Hg3ZrSe2Br6 (P21/c): calculated and measured properties

### Volume
| source | value | notes |
|---|---|---|
| r2SCAN+rVV10 | 29.71 Å³/atom | calculated |
| HSE06 | 32.24 Å³/atom | calculated |
| PET-MAD-S 1.6 (machine-learned potential) | 30.97 Å³/atom | calculated |
| PBEsol | 29.74 Å³/atom | calculated |
| MACE-MPA-0 (machine-learned potential) | 33.08 Å³/atom | calculated |
| r²SCAN | 31.14 Å³/atom | calculated |
| experiment | 29.88 Å³/atom | diffraction |